Computed values

| Compound | Space group | Case | Method | Remark | Result | experiment |
|---|---|---|---|---|---|---|
| tetragonal Pb2GaNbO6 | P4/mmm, No. 123 | under biaxial strain of +1% in the (100) plane, other dimensions fixed | revPBE | - | computed bandgap energy 1.32 eV | - |
| monoclinic ordered Zn0.5Cd0.5Bi2O6 | Pm, No. 6 | +1.6% equibiaxial strain in (100) | PBE | - | atomic volume 14.8 Å^3/atom | - |
| orthorhombic Nb2Ta2CN3 | Cmmm, No. 65 | - | r²SCAN | - | computed bandgap energy 0.00 eV | - |
| Al3InN4 | Pm-3m | at 9 GPa | PBEsol+D3(BJ) | - | m_e* 0.36 m_e | - |
| rhombohedral ordered Cd0.5Zn0.5Te | R3m, No. 160 | - | bond-order (force field) | - | atomic volume 30.7 Å^3/atom | - |
| hexagonal silicon carbide | P63/mmc, No. 194 | +1% uniaxial deformation along [11-20] | PBE | without LO-TO splitting | ω_max(Γ) 759 1/cm | unstrained SiC (3C (zinc blende), F-43m): highest zone-centre phonon = 797.5 cm⁻¹ (292 K, FTIR reflectance) |
| tetragonal ordered NiGa0.5Al0.5 | P4/mmm, No. 123 | - | LDA | - | computed bandgap energy 0.00 eV | - |
| GaSbSeTe2 | - | two-dimensional structure | r²SCAN | doubtful | workfunction 5.45 eV | - |